| formula | space group | theory | remark | B$_0$ [GPa] | measured |
|---|---|---|---|---|---|
| 2H-tin(IV) sulfide | P-3m1 | r2SCAN+D3 | - | 36 | bulk modulus = 27.9 GPa |
| cubic RbBH4 | F-43m | DFT-PBEsol | - | 14 | RbBH4 (Fm-3m): bulk modulus = 14.5 GPa |
| Ti$_3$SiC$_2$ (titanium silicocarbide) | P6$_3$/mmc | revPBE+D3 | - | 206 | bulk modulus = 190 GPa |
| hcp yttrium | - | DFT-PBE | - | 41 | bulk modulus = 41 GPa (hcp) |
| MnCuO$_2$ | C2/m | r2SCAN+D3 | - | 134 | bulk modulus = 116 GPa (monoclinic distorted delafossite, powder, synchrotron XRD in diamond anvil cell) |
| rock-salt barium selenide | Fm-3m | vdW-DF2 | - | 34 | bulk modulus = 36 GPa (NaCl type, mean cation polyhedral modulus, equals crystal's by symmetry) |
| spinel tricobalt tetraoxide | - | revPBE+D3 | D3 may have made this false | 210 | bulk modulus = 190 GPa |
| kosmochlor (CrNaSi$_2$O$_6$) | - | AM05 | - | 123 | bulk modulus = 134 GPa (with a fitted pressure derivative of 2.0, by high-pressure x-ray diffraction, on a single crystal) |
| Nb4AlC3 | P63/mmc | BEEF-vdW | - | 215 | - |
| AlB2-type ZrB2 | P6/mmm | DFT-HSE06 | - | 253 | bulk modulus = 218 GPa |
| rhombohedral boron carbide | R-3m | DFT-r2SCAN | - | 234 | bulk modulus = 254 GPa (rhombohedral, 298 K) |
| MgFe2O4 | Imma | r2SCAN+U | - | 184 | MgFe2O4 (spinel, Fd-3m): bulk modulus = 170.5 GPa (300 K, powder XRD equation of state) |
| B2 ZnTm | - | PET-OMat, Reuss's bound at 300 K, on a structure that the potential relaxed and DFT didn't | - | 59 | bulk modulus = 70.7 GPa (300 K) |
| hcp Co | P63/mmc | OFR2 | - | 245 | bulk modulus = 190.1 GPa (single crystal, from single-crystal elastic constants) |
| gahnite (zinc aluminate) | - | r2SCAN+D4 | - | 216 | bulk modulus = 202 GPa (normal spinel, powder) |
| rock-salt HfC | Fm-3m | revPBE | - | 227 | bulk modulus = 241 GPa (298 K) |
| BaB6 | Pm-3m | SCAN | - | 154 | - |
| CePO4 | P21/c | r2SCAN+U | - | 119 | bulk modulus = 121 GPa (polycrystal) |
| powellite (calcium molybdate) | - | PBE+U | - | 73 | bulk modulus = 81.5 GPa (powellite (scheelite type), K' fixed at 4, high-pressure X-ray diffraction) |
| rock-salt barium sulphide | - | r2SCAN0 | - | 46 | bulk modulus = 55.6 GPa |
| PbCrO4 | P21/c | DFT-PBE | - | 29 | bulk modulus = 57 GPa (powder, 295 K, X-ray diffraction in a diamond cell) |
| paraelectric antimony sulfide iodide | - | r2SCAN+D4, Reuss's bound, as under hydrostatic pressure | - | 17 | - |
| smithsonite (ZnCO3) | R-3c | DFT-PBE | - | 114 | bulk modulus = 124 GPa (compression equation of state) |
| RbCaF3 | Pm-3m | DFT-HSE06 | - | 51 | bulk modulus = 50.33 GPa (perovskite, 298 K, adiabatic, ultrasonic pulse) |